Compound, Space group, System, Functional, Remark, Result, experimental value
In2AlGaSe2Te2, Pm, -, PBE+D3(BJ), -, formation energy -0.4 eV atom⁻¹, -
rutile germanium dioxide, -, "(100) surface plane, 11.0 Å thick", DFT-LDA, -, surface formation energy 1.4 J/m^2, -
HfMoN2, P-6m2, "neutral N interstitial, 36-atom cell, from the pure elements", revPBE, doubtful: it includes the strain energy of another functional's geometry, E_form 3.3 eV, -
W2GeSi3, -, "(010) film, about 12 Å thick ({110} on the underlying tetragonal axes)", GGA-PBE, -, work function Φ 4.3 eV, -
tetragonal Ga₅W₂, P4/mbm, -, GGA-PBE, -, electronic DOS in a window of about ±0.4 eV centered on the Fermi energy 0.419 states/eV per atom, -
BaSrLiReO6, F-43m, -, HSE06@PBE, -, calculated bandgap 3.4 eV, -
tetragonal Co₂CaAs₂, I4/mmm, -, GGA-PBEsol, -, unit cell dimension a 3.962 Å; unit cell dimension c 10.10 Å, "c = 10.273 Å (ThCr2Si2-type collapsed tetragonal, x-ray diffraction)"
tetragonal Bi₃SbO₄Br₄, I4mm, -, SevenNet-l3i5+D3(BJ) (machine-learned potential), -, "G_VRH 22.00 GPa; Hill-averaged Young's modulus 55.17 GPa; maximum zone-centre phonon frequency ω_max of the modelled cell 512.7 1/cm; E_mix (ref. BiOBr and SbOBr, both P4/nmm) -13.98 meV/atom; Hill-averaged Poisson ratio 0.254", -
trigonal Mg₃P₂ (magnesium phosphide), P-3m1, "(11-20) surface plane, 12.4 Å thick", MACE-MPA-0 (machine-learned potential), -, surface formation energy 0.8 J/m^2, -
galena (lead sulfide), -, "(110) surface plane, 6.4 Å thick", GGA-PBE, -, work function Φ 4.3 eV, PbS (Fm-3m): work function = 4.8 eV
chalcopyrite MgSiN2, I-42d, "(110) surface, 8.2 Å film", DFT-LDA, -, electron affinity (EA) 3.0 eV, -
tetragonal ZnMgO₂, P4/mmm, "(110) surface plane, 6.4 Å thick", HSE, -, calculated Eg (direct) 3.997 eV, "ZnMgO2 (alloy, P63mc): band gap = 4.5 eV (film)"
monoclinic MoWSe₄, C2/m, -, DFT-LDA, -, V/N 20 Å³ per atom, -
orthorhombic W₂Se₃Te, Pmc2₁, "freestanding sheet, thickness 1 layer", HSE06@PBE, doubtful, electron affinity (EA) 3.4 eV, -
Ni2Si, Fm-3m, "(110) surface, 13.2 Å film", r²SCAN, -, electronic DOS in a window of about ±0.2 eV centered on the Fermi energy 0.531 states/eV per atom, -
alpha-zirconium monosilicide, Pnma, "(100) surface plane, 13.9 Å thick", AM05, doubtful: it includes the strain energy of another functional's geometry, surface formation energy 2.6 J/m^2, -
hexagonal WS₂ (tungsten disulfide), P6₃/mmc, "freestanding sheet, thickness 1 layer", PBE+D3(BJ), -, formation energy -0.8 eV atom⁻¹, -
rhombohedral AlGaSb₂, R3m, "Al_Ga⁰ defect, supercell size: 28 atoms, reference: pure elements", r²SCAN, doubtful: it includes the strain energy of another functional's geometry, E_form -0.1 eV, -
orthorhombic AlFe₂B₂, Cmmm, "(100) surface plane, 4.3 Å thick", GGA-PBEsol, -, magnetic moment per atom 0.5 Bohr magnetons per atom, -
HfW, Cmmm, "(100) surface, 6.7 Å film", GGA-PBE, -, work function Φ 3.6 eV, -
monoclinic ZnTl₂ICl₃, P2₁, -, AM05, -, formation energy -1.1 eV atom⁻¹, -
rhombohedral AlGa₂InO₆, R3, "V_In⁰ defect, 40-atom supercell", r2SCAN+rVV10, -, calculated largest gap near EF 2.819 eV; calculated occupied-unoccupied gap 0.171 eV, -
monoclinic MoWGeSi₃, Pm, -, GGA-PBEsol, -, electronic DOS in a window of about ±0.4 eV centered on the Fermi energy 0.155 states/eV per atom, -
Al₂Ti, -, "(010)-cut slab, thickness ≈ 12 Å", GGA-PBEsol, -, work function Φ 4.3 eV, -
tetragonal FeLiP, P4/nmm, "Cu_Li defect, doped with 25% copper", DFT-LDA, -, electronic DOS in a window of about ±0.4 eV centered on the Fermi energy 0.572 states/eV per atom, -
monoclinic Ga₆As₅Bi, Cm, "Zn_Ga defect (site 2 of 6), 1 in every 18 substituted", GGA-PBE, -, substitution energy E_sub 0.2 eV, -
Ga3Al3As5N, P31m, -, PET-OMAD-S (machine-learned potential), -, V/N 20 Å³ per atom, -
BP, P63/mmc, "sheet, 5 layers", rev-vdW-DF2, -, electron affinity (EA) 5.3 eV, -
CaZn2P2, P-3m1, -, PBE0@PBE, -, calculated largest gap near EF 2.218 eV; calculated occupied-unoccupied gap 2.218 eV, -
tetragonal Al₄GaP₅, I-4, -, r²SCAN, -, calculated largest gap near EF 1.930 eV; calculated occupied-unoccupied gap 1.930 eV, -
orthorhombic TiTaSi₂, Cmmm, "(100) surface plane, 7.1 Å thick", revPBE, -, calculated bandgap 0.0 eV, -
tetragonal Li₆O₂ClBr, P4/mmm, "V_Li⁰ defect (2-fold site), 30-atom supercell", GGA-PBE, -, average outward breathing displacement of the defect's nearest neighbours 0.119 Å; largest host-atom relaxation distance 0.125 Å, -